Simulation summary

ordered Ge₀.₀₆₂₅Si₀.₉₃₇₅ (Amm2, no. 38), v_Si[0] center (site 6 of 8), 32-atom cell, Si-rich; LAK (remark: doubtful: it includes the strain energy of another functional's geometry); E_f: 4.2 eV
YScInN₃ (I4mm, no. 107), (1 1 0) facet, 9.4 Å film; GGA-PBEsol; valence band maximum below the vacuum level: 3.7 eV
rutile germanium(IV) oxide (P4₂/mnm, no. 136); MACE-MPA-0+D3(BJ) (machine-learned potential); atomic volume: 10 Å3/atom [experiment: volume = 9.20 Å³/atom (diffraction)]
CdHgSeTe (P3m1, no. 156), v_Se[0] center, 36-atom cell; HSE; computed largest eigenvalue gap in the neighborhood of the Fermi level: 0.942 eV; computed E_LUMO − E_HOMO: 0.942 eV
PdNiSi2 (P21/m), (010) surface, 6.8 Å film; r²SCAN; work function: 4.7 eV
Ru₃Co (Imm2, no. 44), (1 0 0) facet, 4.0 Å film; GGA-PBE; work function: 4.1 eV
Ni₂Ge (dinickel germanide) (Pnma, no. 62), (0 0 1) facet, 10.9 Å film; GGA-PBE; avg. NN distance r_NN: 2.392 Å; film thickness (nucleus to nucleus): 9.654 Å; minimum atomic pair distance r_min: 2.258 Å
InGaAlAs3 (Imm2), (010) surface, 6.2 Å film; GGA-PBEsol; valence band maximum below the vacuum level: 5.0 eV
MgHgSeTe (Cm, no. 8); PET-OMat-S (machine-learned potential); bulk modulus: 38 GPa
HfWTe₈ (P422, no. 89); MACE-MPA-0 (machine-learned potential); ΔH_f: -0.3 eV per atom
Pt3TeS3Se2 (Cm), In substituting for Pt (next to 3 S, 1 Se and 2 Te), 1 in 9; rev-vdW-DF2; electronic density of states near the Fermi level (within about 0.4 eV): 0.234 states/eV per atom
BiSbSeTe₂, 2D sheet; GGA-PBE; valence band maximum below the vacuum level: 5.2 eV
γ-phosphorus(V) nitride; GGA-PBEsol; static dielectric constant κ: 10 [experiment: P3N5 (amorphous): static permittivity = 4.4 (film, 298 K, plasma-deposited, independent of frequency)]
ordered GaTe₀.₅Se₀.₅ (R3m, no. 160), 2D sheet, 2 layers; LDA (remark: doubtful); electron affinity (EA): 4.1 eV
β-cobalt metal, (1 1 0) facet, 9.8 Å film; GGA-PBEsol; E_surf: 2.9 J m-2 [experiment: Co (Fm-3m): mean surface energy = 1.95 J/m² (solid at melting point)]
ZrTe₂ (zirconium(IV) telluride), 2D sheet; GGA-PBE; electronic density of states near the Fermi level (within about 0.4 eV): 0.307 states/eV per atom